{"formula": "magnesium zinc oxide MgZn3O4", "sg": "I-42m", "case": "neutral Va_{O} center, biaxially strained by +2.4% in the (001) plane, supercell of 32 atoms, pure-element chemical potentials", "xc": "SevenNet-0 (machine-learned potential)", "formation energy [eV]": 5.03}
{"formula": "4H-germanium(0001) surface", "case": "d_slab = 13.4 Å, hydrogen termination", "xc": "PBE", "E_vac − E_CBM [eV]": 4.24}
{"formula": "Ti-Nb-Al compound Ti2NbAl3", "sg": "P-3m1", "case": "(10-10) face, film thickness 11.7 Å", "xc": "PBE", "remark": "doubtful: it includes the strain energy of another functional's geometry", "surface energy per unit area [J/m2]": 1.85}
{"formula": "L12 PtAu3(111) surface", "case": "film thickness 9.3 Å", "xc": "PBEsol", "remark": "doubtful", "D(E) averaged from about 0.2 eV below to about 0.2 eV above EF [states/eV per atom]": 0.505}
{"formula": "hcp Mg", "sg": "P63/mmc", "experiment": "shear modulus = 16.5 GPa (cast), Young's modulus = 45 GPa (hcp, 298 K), C11 = 59.3 GPa (single crystal), C12 = 25.91 GPa (hcp, 80 K), C13 = 21.7 GPa, C33 = 61.7 GPa (experimental value quoted from the AIP Handbook)", "xc": "PET-OMAD-S (machine-learned potential)", "isotropic shear modulus μ (Hill approximation) [GPa]": 19.65, "VRH Young's modulus [GPa]": 49.76, "elastic modulus C11 [GPa]": 62.88, "elastic modulus C12 [GPa]": 25.17, "elastic modulus C13 [GPa]": 18.91, "elastic modulus C33 [GPa]": 67.66}
{"formula": "hafnium dioxide", "sg": "Pca2_1", "case": "N_{O} center (3-fold site), 12.5% N doping", "experiment": "undoped HfO2 (phase not stated): band gap = 5.8 eV (approximate)", "xc": "PBEsol", "theoretical largest energy gap near the Fermi level [eV]": 2.657, "theoretical E_gap (HOMO-LUMO) [eV]": 0.531}
{"formula": "hafnium titanate(100) surface", "sg": "Pmma", "case": "film thickness 5.8 Å", "xc": "PBEsol", "surface energy per unit area [J/m2]": 0.94}
{"formula": "CrB-type YSi", "sg": "Cmcm", "case": "(100) surface, 8.6 Å film", "xc": "PBE", "E_vac − EF [eV]": 3.69}
{"formula": "Sb2Se2Te", "sg": "R3m", "case": "sheet, 2 layers", "xc": "PBEsol+D3(BJ)", "remark": "doubtful", "E_vac − E_CBM [eV]": 5.33}
{"formula": "calcium dihydride(110) surface", "sg": "Fm-3m", "case": "film thickness 17.1 Å", "xc": "r²SCAN", "remark": "doubtful: it includes the strain energy of another functional's geometry", "surface energy per unit area [J/m2]": 0.65}
{"formula": "Ag1 Cl6 Cs1 K1 Sb1", "sg": "F-43m", "xc": "PBEsol", "hole effective mass (harmonic mean over directions) [m_0]": 0.412}
{"formula": "Ga2 Se1 Te1", "sg": "R3m", "case": "nanosheet, 3L", "xc": "PBEsol+D3", "remark": "doubtful", "ionization potential [eV]": 4.26}
{"formula": "Co-Cu-Ti compound CoCu2Ti", "sg": "P4mm", "case": "(110) face, film thickness 6.4 Å", "xc": "PBE", "E_vac − EF [eV]": 4.47}
{"formula": "Bi1 Sc1 Se1 Te2", "case": "neutral Va_{Te} center (next to 1 Bi and 2 Sc) in a sheet, 20-atom simulation cell", "xc": "HSE06", "remark": "doubtful", "theoretical largest energy gap near the Fermi level [eV]": 0.644}
{"formula": "In6 S1 Se5", "sg": "Cm", "case": "nanosheet, number of layers: 1", "xc": "r2SCAN+D3(BJ)", "electron effective mass [m_0]": 0.21}
{"formula": "cubic Laves phase LuFe2", "experiment": "ordered moment = 1.7 μB (C15 cubic Laves, for Fe, neutron diffraction)", "xc": "r²SCAN", "D(E) averaged from about 0.4 eV below to about 0.4 eV above EF [states/eV per atom]": 0.790, "spin polarization ratio near the Fermi energy [%]": -53.15, "largest local magnetic moment (spin contribution) [μ_B]": 2.428}
{"formula": "tantalum niobium phosphide TaNbP2", "sg": "Imm2", "case": "(100) face, film thickness 6.7 Å", "xc": "PBEsol", "E_vac − EF [eV]": 4.55}
{"formula": "Pt-Au compound PtAu", "sg": "P-6m2", "case": "(11-20) face, film thickness 4.2 Å", "xc": "PBE", "E_vac − EF [eV]": 5.15}
{"formula": "indium gallium aluminum oxide In2GaAlO6", "sg": "P-6m2", "xc": "PBEsol", "heat of formation [eV/atom]": -2.10}
{"formula": "TaSn3Se8", "sg": "P2/m", "xc": "PBE+D3(BJ)", "D(E) averaged from about 0.4 eV below to about 0.4 eV above EF [states/eV per atom]": 0.241}
{"formula": "TiAlC2", "sg": "R-3m", "xc": "LDA", "D(E) averaged from about 0.2 eV below to about 0.2 eV above EF [states/eV per atom]": 0.455, "mean magnitude of the group velocity on the Fermi surface [10⁵ m/s]": 4.641}
{"formula": "strontium tantalum niobium oxide Sr3Ta2NbO9", "sg": "P-3m1", "xc": "PBE", "remark": "doubtful: it includes the strain energy of another functional's geometry", "heat of formation [eV/atom]": -2.91}
{"formula": "Bi1 Sb1 Se2 Te1", "sg": "R-3m", "case": "nanosheet, number of layers: 1", "xc": "LDA", "E_vac − E_CBM [eV]": 5.01}
{"formula": "Al1 As1 Ga1 N1", "sg": "R3m", "case": "Fe_{Ga} center, substituted fraction x = 1/7", "xc": "PBE", "cell length a [Å]": 3.448, "lattice parameter c [Å]": 18.50, "mean separation between the doped site and its nearest neighbour (NN) [Å]": 1.880, "per-atom volume change ΔV/V0 [%]": -4.425}
{"formula": "magnesium cadmium tin oxide MgCdSn2O6", "sg": "R3", "case": "Al_{Sn} center (site 1 of 2), 12.5% Al doping", "xc": "PBEsol", "total magnetic moment per cell [μ_B]": 0.999, "largest local magnetic moment (spin contribution) [μ_B]": 0.088}
{"formula": "3C-carborundum(110) surface", "sg": "F-43m", "case": "d_slab = 6.2 Å, hydrogen termination", "xc": "MS2", "ionization potential [eV]": 5.40}
{"formula": "BaSrTi2O6", "sg": "Fm-3m", "xc": "r²SCAN", "electron effective mass [m_0]": 0.62}
{"formula": "β-gallia(100) surface", "sg": "C2/m", "case": "film thickness 18.2 Å", "experiment": "electron affinity = 4 eV (single crystal, (100) face, photoemission spectroscopy)", "xc": "HSE06@PBE", "E_vac − E_CBM [eV]": 4.70}
{"formula": "hexagonal molybdenum monophosphide(11-20) surface", "case": "film thickness 9.6 Å", "xc": "PBEsol", "E_vac − EF [eV]": 4.61}
{"formula": "potassium hexafluoroplatinate(10-10) surface", "sg": "P-3m1", "case": "film thickness 15.3 Å", "xc": "r²SCAN", "remark": "doubtful: it includes the strain energy of another functional's geometry", "surface energy per unit area [J/m2]": 0.24}
{"formula": "C1 N1 Ti2", "sg": "P4/mmm", "xc": "PET-OMAD-S (machine-learned potential)", "θD from elastic constants [K]": 897.4}
{"formula": "zinc cadmium sulfide Zn2CdS3", "sg": "Cmc2_1", "xc": "PBEsol", "remark": "doubtful: it includes the strain energy of another functional's geometry", "heat of formation [eV/atom]": -0.75}